| formula | space group | system | theory | remark | result | lab value |
|---|---|---|---|---|---|---|
| trigonal Sn2As2Te5 | P-3m1 | - | r2SCAN+rVV10 | - | D_calc 6.39 g/cc; decomposition energy ΔEd (compound minus competing phases) 31 meV atom⁻¹; cohesive energy 2.92 eV atom⁻¹ | - |
| Co2NbGa | Fm-3m | - | r2SCAN | - | bulk modulus B0 206 GPa | - |
| tetragonal Pb2OF2 | P4_2/nmc | - | HSE06 | - | calculated direct gap Eg^dir 4.08 eV; calculated band gap in the presence of spin-orbit coupling 3.61 eV | - |
| orthorhombic Ga2Ca2O2Se3 | Pnma | - | r2SCAN | - | formation energy from the elements -1.7 eV atom⁻¹ | - |
| tetragonal Cu4NdSi2 | P4_2/mnm | - | r2SCAN | - | D_calc 7.22 g/cc; decomposition energy ΔEd (compound minus competing phases) 98 meV atom⁻¹; Fermi-level density of states 0.36 per eV per atom | - |
| hexagonal Hg3Ca | P6_3/mmc | - | r2SCAN | - | mean atomic volume 25 Å³/atom | - |
| NaLuO2 | R-3m | - | HSE06 | - | calculated direct gap Eg^dir 5.59 eV | - |
| LaLuO3 | Pnma | - | PBEsol ΔSCF | - | Stokes shift of Ce(III) luminescence 0.41 eV | - |
| (210)-oriented orthorhombic CuIrB surface | Fdd2 | - | r2SCAN | - | WF 5.0 eV | - |
| orthorhombic FeYH4 | Cmcm | - | HSE06 | - | calculated direct gap Eg^dir 0.62 eV | - |
| (10-11)-oriented hexagonal Cu9Mg2Dy surface | P6_3/mmc | - | r2SCAN | - | surface energy σ 1.5 J/m2 | - |
| tetragonal Nb3Ba2CsO10 | P4/mmm | - | r2SCAN | - | mean atomic volume 16 Å³/atom | volume 15.40 Å³/atom (diffraction) |
| cubic NiCo3Si8 | Pm-3m | - | r2SCAN | - | D_calc 5.08 g/cc; decomposition energy ΔEd (compound minus competing phases) -9 meV atom⁻¹; cohesive energy 5.09 eV atom⁻¹; Fermi-level density of states 0.26 per eV per atom | - |
| (100)-oriented monoclinic Zn2K3O4 surface | C2/c | - | the study of adsorption in HSE06+D4 (starting from r2SCAN's structures) | - | hydrogen adsorption energy E_ads at the HSE06-D4 level -2.57 eV | - |
| orthorhombic V3OsIn12O28 | Imm2 | - | r2SCAN | - | bulk modulus B0 167 GPa | - |
| (211)-oriented cubic InPdY2 surface | Fm-3m | - | r2SCAN | - | surface energy σ 1.1 J/m2 | - |
| Ti3W2O12 | Pbcn | interstitial Mn | the study of a defect (r2SCAN, against HSE06's band edges) | - | defect formation energy E_f (EF at midgap, most favorable chemical potentials) -1.56 eV; interstitial formation energy at mid-gap (elemental reference) -3.83 eV | - |
| (01-12)-oriented delafossite FeAgO2 surface | R-3m | - | r2SCAN+U | - | valence band maximum below the vacuum level 5.4 eV | - |
| (112)-oriented tetragonal SnAg2Pd5 surface | I4/mmm | - | r2SCAN | - | WF 4.6 eV | - |
| monoclinic Pb5Co3Si | C2/m | - | r2SCAN | - | modulus of elasticity in shear 35 GPa; modulus of elasticity 91 GPa | - |
| Nd2PdO4 | Cmce | (311) surface | r2SCAN | 4f levels left out | valence band maximum below the vacuum level 5.0 eV | - |
| stannite Cu2CdSnSe4 | I-42m | - | r2SCAN+rVV10 | - | elongation of the equilibrium morphology 1; flatness of the Wulff construction 1.38; Wulff area fraction of the main facet family 25 %; Wulff-averaged surface energy 0.54 J/m2; 5 nm particle formation energy -0.332 eV atom⁻¹; sphericity of the Wulff shape 0.94 | - |
| orthorhombic Sn2Mn3 | Pnma | - | r2SCAN | - | modulus of elasticity in shear 54 GPa; modulus of elasticity 127 GPa | - |
| (100)-oriented orthorhombic PbMgCa surface | Pnma | - | r2SCAN | - | WF 2.2 eV | - |
| cubic GeTe | Fm-3m | - | r2SCAN+rVV10 | - | mean atomic volume 26 Å³/atom | volume 26.81 Å³/atom (diffraction) |
| AgInSeS | I212121 | (011) surface | r2SCAN+rVV10 | - | surface energy σ 0.5 J/m2 | - |
| (011)-oriented triclinic Ni8GeSi7 surface | P-1 | without spin polarization | r2SCAN | - | WF 4.7 eV | - |
| (001)-oriented monoclinic Nb25Ba4O40 surface | P2/m | - | r2SCAN | - | energy of fluorine adsorption with the regularized-restored SCAN (r²SCAN) functional -1.561 eV | - |
| cubic RhGe63 | P-43m | - | r2SCAN | - | D_calc 5.32 g/cc; decomposition energy ΔEd (compound minus competing phases) 26 meV atom⁻¹; cohesive energy 3.90 eV atom⁻¹; Fermi-level density of states 0.12 per eV per atom | - |
| trigonal ZnMg2O3 | P-3m1 | - | r2SCAN | - | energy of the self-trapped hole level above the valence band maximum 1.48 eV; stabilisation energy of the self-trapped hole relative to the delocalised hole 0.508 eV | - |
| tetragonal Fe5YB2 | P4/mmm | - | r2SCAN | - | modulus of elasticity in shear 69 GPa; modulus of elasticity 177 GPa | - |
| (110)-oriented tetragonal In2AsSe surface | P4/mmm | - | r2SCAN | - | ΔE_ads of undissociated H2O at the r²SCAN level -0.33 eV | - |